Computed values

Q: What does GW (G0W0@PBE) give for mercuric bromide in Cmc21, no. 36?
A: The calculated band gap is 3.65 eV.
Measurements on it find a band gap of 3.3 eV.

Task: estimate the AM05 result for AlCrMo4N2 in P-6m2, no. 187.
Answer: calculated band gap 0.00 eV

Task: estimate the PBEsol result for Au8F6S in R-3, no. 148.
Answer: calculated band gap 0.00 eV

Q: What does r²SCAN+rVV10 give for HfS8Ta2V in P2/m, no. 10?
A: The calculated band gap is 0.00 eV.